DFT results

* SnSi2Ge3 in Imm2, -2% uniaxial strain along [010]: SevenNet-l3i5 (machine-learned potential) volume per atom 24 Å³/atom
* tetragonal Sn4SeTe3 in P4/mmm, no. 123, biaxially strained by -1.5% in the (001) plane: DFT-PBE mean in-plane stress (negative in compression) -2.015 GPa
* cubic Zn4TeO7 in F-43m, no. 216: DFT-PBEsol (remark: doubtful: it includes the strain energy of another functional's geometry) E_form -1.3 eV/atom
* trigonal Ru5Rh in P-3m1, no. 164, biaxially strained by +2.4% in the (0001) plane: r²SCAN+rVV10 DOS within ~0.4 eV of EF 0.889 states/eV per atom, energy relative to the unstrained structure 29.84 meV/atom, mean in-plane stress (negative in compression) 14.08 GPa
* LaPb2TaO6 in R-3, +3.6% shear strain between [11-20] and [0001]: WC calculated min. direct gap 2.595 eV
* hcp zinc metal in P63/mmc, no. 194, at a pressure of 15 GPa: DFT-r2SCAN calculated band-gap energy 0.0 eV; vs observed: Zn (P63/mmc) at ambient pressure: band gap 0 eV (a metal, no gap)
* tetragonal CeRhHg2In3 in P-4m2, no. 115: revTPSS DOS within ~0.2 eV of EF 0.943 states/eV per atom, spin polarization near the Fermi level 54.25 %, maximum atom-resolved spin moment 0.737 μB
* MoReS4, sheet, -0.5% uniaxial strain along the shortest lattice vector: DFT-PBEsol vacuum work function 4.5 eV
* Pd2Ni2GeSi3 in Pm, -1.5% biaxial strain in the (001) plane: DFT-PBE lattice parameter a 5.398 Å, lattice parameter b 3.398 Å, lattice constant c 6.063 Å, calculated density 7.272 g/cm³, mean nearest-neighbour (NN) spacing 2.354 Å, minimum first-shell coordination distance d_min of Ge 2.415 Å
* HfZrSe4, sheet: DFT-PBEsol electron affinity χ 5.2 eV
* gallium monophosphide (GaP), applied [110]–[001] shear of +1.5%: PET-MAD-S 1.6 (machine-learned potential) (remark: without LO-TO splitting) highest optical phonon frequency at Γ 353 cm^-1; vs observed: unstrained GaP (zinc blende, F-43m): highest zone-centre phonon 367 cm⁻¹ (Raman spectroscopy)
* tetragonal Pb3Ti2SnO9 in P4mm, no. 99: DFT-PBE harmonic mean of the directional hole effective masses 0.552 m₀
* pyrochlore silver tantalate, biaxially strained by -1.2% in the (110) plane: DFT-r2SCAN volume per atom 14 Å³/atom; vs observed: unstrained AgTaO3 (R3c): volume 12.10 Å³/atom (diffraction)
* orthorhombic Mn2CoNi in Pmmm, no. 47, at a pressure of 12 GPa: DFT-PBEsol DOS within ~0.4 eV of EF 1.232 states/eV per atom, maximum atom-resolved spin moment 1.911 μB
* A-type Pr2O3 in P-3m1, -4.5% uniaxial strain along [1-100], other dimensions held: SevenNet-l3i5 (machine-learned potential) energy relative to the unstrained structure 22.42 meV/atom, longitudinal stress in uniaxial tension (+) or compression (−) -10.18 GPa
* trigonal TiMoN2 in P-3m1, no. 164, at the lattice parameters of ZrMoN2: DFT-PBE mean carrier speed at the Fermi energy 3.165 10⁵ m/s
* tetragonal Pb2CrMoO8 in I-4m2, no. 119, at the lattice parameters of Ca2CrMoO8: DFT-PBE (remark: doubtful) harmonic mean of the directional hole effective masses 0.419 m₀
* TiFe3O6 in R3: MACE-MPA-0 (machine-learned potential) volume per atom 11 Å³/atom
* orthorhombic RbMgNiF6 in Imma, no. 74: PBE+U calculated k-mesh bandgap (can be wider than the actual bandgap, values under 0.1 eV given as 0) 2.12 eV
* trigonal Sn2Si4C3Ge3 in P3m1, no. 156, biaxially strained by +3.6% in the (0001) plane: DFT (LDA) DOS within ~0.4 eV of EF 0.175 states/eV per atom
* rhombohedral CdZnTi2O6 in R3, no. 146, biaxially strained by +1% in the (0001) plane: MACE-MPA-0 (machine-learned potential) energy relative to the unstrained structure 2.491 meV/atom, mean in-plane stress (negative in compression) 3.456 GPa
* SnSi5 in P31m: DFT-PBE volume per atom 23 Å³/atom
* tetragonal aluminium orthophosphate (AlPO4) in I-4, no. 82, -2.25% biaxial strain in (001), no Poisson relaxation: DFT (LDA) energy relative to the unstrained structure 1.645 meV/atom, mean in-plane stress (negative in compression) -0.869 GPa
* NaAlH4 in I41/a, -4.5% biaxial strain in the (001) plane: PBE+D3 volume per atom 10 Å³/atom; vs observed: unstrained NaAlH4 (I41/a): volume 11.92 Å³/atom (diffraction)